{"formula": "AuNi₂Zn", "sg": "I-4m2, #119", "xc": "TM", "density of states within about 0.2 eV of the Fermi level [states/eV per atom]": 1.063, "mean Fermi velocity [10⁵ m/s]": 2.383}
{"formula": "Au₃SF₂", "sg": "Immm, #71", "xc": "vdW-DF2", "density of states within about 0.2 eV of the Fermi level [states/eV per atom]": 0.282}
{"formula": "W", "sg": "P6/mmm", "xc": "r²SCAN", "density of states within about 0.2 eV of the Fermi level [states/eV per atom]": 1.302, "mean Fermi velocity [10⁵ m/s]": 3.529}
{"formula": "Ge₃C", "sg": "P3m1, #156", "xc": "LDA", "density of states within about 0.2 eV of the Fermi level [states/eV per atom]": 0.205, "mean Fermi velocity [10⁵ m/s]": 4.714, "shear modulus (Hill average) [GPa]": 59.67, "Young's modulus (Hill average) [GPa]": 150.2, "elastic constant C11 [GPa]": 166.4, "elastic constant C12 [GPa]": 66.90}
{"formula": "HfNbC₂", "sg": "R-3m, #166", "xc": "rSCAN", "density of states within about 0.2 eV of the Fermi level [states/eV per atom]": 0.311, "mean Fermi velocity [10⁵ m/s]": 6.537}
{"formula": "WMo", "sg": "R3, #146", "xc": "vdW-DF3-opt2", "density of states within about 0.2 eV of the Fermi level [states/eV per atom]": 0.439}
{"formula": "In₅N₃P₂", "sg": "R3m, #160", "xc": "r2SCAN+SOC", "density of states within about 0.2 eV of the Fermi level [states/eV per atom]": 0.065}
{"formula": "body-centered cubic Li", "case": "uniaxial [001] strain of +1.2%", "xc": "r²SCAN", "density of states within about 0.2 eV of the Fermi level [states/eV per atom]": 0.438, "mean Fermi velocity [10⁵ m/s]": 9.302, "Drude plasma energy (mean over directions) [eV]": 6.968, "Drude plasma energy (in the basal plane) [eV]": 6.972, "Drude plasma energy (along c) [eV]": 6.960, "resistivity times mean free path, ρλ (mean over directions) [10⁻¹⁶ Ω m²]": 9.644, "experimental value": "unstrained Li (Im-3m): plasma energy = 6.4 eV (Drude fit to optical data), plasma energy = 6.4 eV (by fitting optical data)"}
{"formula": "MoRu", "sg": "P2₁/m, #11", "xc": "LDA", "density of states within about 0.2 eV of the Fermi level [states/eV per atom]": 1.084}
{"formula": "ZrTi3C2", "sg": "Pm", "xc": "LDA", "density of states within about 0.2 eV of the Fermi level [states/eV per atom]": 0.552}
{"formula": "Ta₃W₂Ru", "sg": "P4/mmm, #123", "xc": "LDA", "density of states within about 0.2 eV of the Fermi level [states/eV per atom]": 0.582}
{"formula": "Ba₂Au", "sg": "R-3m, #166", "xc": "OFR2", "density of states within about 0.2 eV of the Fermi level [states/eV per atom]": 0.937, "mean Fermi velocity [10⁵ m/s]": 3.748}
{"formula": "LaNiZn₄", "sg": "P-6m2, #187", "xc": "r²SCAN", "density of states within about 0.2 eV of the Fermi level [states/eV per atom]": 0.569, "Drude plasma energy (mean over directions) [eV]": 4.566, "Drude plasma energy (in the basal plane) [eV]": 4.272, "Drude plasma energy (along c) [eV]": 5.105, "resistivity times mean free path, ρλ (mean over directions) [10⁻¹⁶ Ω m²]": 12.70, "resistivity times mean free path, ρλ (in the basal plane) [10⁻¹⁶ Ω m²]": 13.97}
{"formula": "ZnCd₂", "sg": "Fm-3m, #225", "case": "same cell size and shape as ZnSn₂", "xc": "r2SCAN+rVV10", "remark": "doubtful", "density of states within about 0.2 eV of the Fermi level [states/eV per atom]": 0.373, "mean Fermi velocity [10⁵ m/s]": 12.35}
{"formula": "CeZrPd₂Sb₂", "sg": "P-3m1, #164", "xc": "LDA", "remark": "not the ground state", "density of states within about 0.2 eV of the Fermi level [states/eV per atom]": 2.146, "spin polarisation near the Fermi level [%]": 64.42, "largest spin moment on one atom [μB]": 0.427}
{"formula": "Nb₅Ru", "sg": "P4/mmm, #123", "case": "+1.6% uniaxial deformation along [100], cell otherwise fixed", "xc": "HSE06", "density of states within about 0.2 eV of the Fermi level [states/eV per atom]": 0.681, "energy relative to the unstrained cell [meV/atom]": 3.757, "uniaxial stress, positive in tension [GPa]": 4.291}
{"formula": "PdNi2Al", "sg": "P4/mmm", "case": "at 2.5 GPa", "xc": "HSE12", "remark": "doubtful: the cell isn't fully relaxed", "density of states within about 0.2 eV of the Fermi level [states/eV per atom]": 0.232, "spin polarisation near the Fermi level [%]": -30.37, "largest spin moment on one atom [μB]": 0.559}
{"formula": "marcasite CoS₂", "xc": "GGA-PBEsol", "density of states within about 0.2 eV of the Fermi level [states/eV per atom]": 0.546, "spin polarisation near the Fermi level [%]": 28.20, "largest spin moment on one atom [μB]": 0.775, "experimental value": "CoS2 (pyrite type, Pa-3): ordered moment = 0.9 μB (for Co, neutron diffraction and NMR)"}
{"formula": "TiNbW₂N₄", "sg": "Pmm2, #25", "xc": "LDA", "density of states within about 0.2 eV of the Fermi level [states/eV per atom]": 0.311}
{"formula": "PtPdSi", "sg": "F-43m, #216", "xc": "TM", "density of states within about 0.2 eV of the Fermi level [states/eV per atom]": 0.469, "mean Fermi velocity [10⁵ m/s]": 6.194}
{"formula": "BaRhSi₃", "sg": "I4mm, #107", "xc": "r2SCAN+SOC", "density of states within about 0.2 eV of the Fermi level [states/eV per atom]": 0.367}
{"formula": "cubic ReO3", "sg": "Pm-3m", "case": "+1.5% uniaxial strain along [111]", "xc": "MS-B86bl", "density of states within about 0.2 eV of the Fermi level [states/eV per atom]": 0.226, "mean Fermi velocity [10⁵ m/s]": 8.574, "energy relative to the unstrained cell [meV/atom]": 1.784, "uniaxial stress, positive in tension [GPa]": 2.977}
{"formula": "Zr₃In₃Al₂", "sg": "P-62m, #189", "xc": "LDA (VWN)", "density of states within about 0.2 eV of the Fermi level [states/eV per atom]": 0.633}
{"formula": "Hf3C2N", "sg": "P-3m1", "case": "+1.8% shear strain between [0001] and [1-100]", "xc": "GGA-PBEsol", "density of states within about 0.2 eV of the Fermi level [states/eV per atom]": 0.160, "energy relative to the unstrained cell [meV/atom]": 2.505, "shear stress [GPa]": 3.784}
{"formula": "Mn₂Mo", "sg": "I4/mmm, #139", "xc": "r2SCAN+SOC", "remark": "doubtful", "density of states within about 0.2 eV of the Fermi level [states/eV per atom]": 0.919, "largest spin moment on one atom [μB]": 3.264, "largest orbital moment on one atom, in size [μB]": 0.008}
{"formula": "Mg₄RhAu", "sg": "P4/mmm, #123", "xc": "LDA", "density of states within about 0.2 eV of the Fermi level [states/eV per atom]": 0.270}
{"formula": "Lu2InGe", "sg": "Amm2", "xc": "mBEEF", "density of states within about 0.2 eV of the Fermi level [states/eV per atom]": 0.548, "mean Fermi velocity [10⁵ m/s]": 4.528}
{"formula": "Zr₂VAl₃", "sg": "R-3m, #166", "case": "uniaxial [0001] strain of +2.4%", "xc": "LDA", "density of states within about 0.2 eV of the Fermi level [states/eV per atom]": 1.065, "largest spin moment on one atom [μB]": 0.009, "spin polarisation near the Fermi level [%]": -4.63}
{"formula": "Rh₂IrSb", "sg": "I4/mmm, #139", "xc": "WC", "density of states within about 0.2 eV of the Fermi level [states/eV per atom]": 1.354, "mean Fermi velocity [10⁵ m/s]": 2.432}
{"formula": "CoAuBi3", "sg": "P21/m", "xc": "HISS+SOC", "density of states within about 0.2 eV of the Fermi level [states/eV per atom]": 0.301}
{"formula": "InSi₂", "sg": "R-3m, #166", "xc": "LDA+SOC", "density of states within about 0.2 eV of the Fermi level [states/eV per atom]": 0.265, "mean Fermi velocity [10⁵ m/s]": 11.98}
{"formula": "Ta₂Zr₂VN₅", "sg": "P-6m2, #187", "case": "same cell size and shape as Ta₂Nb₂VN₅", "xc": "HISS", "density of states within about 0.2 eV of the Fermi level [states/eV per atom]": 0.280}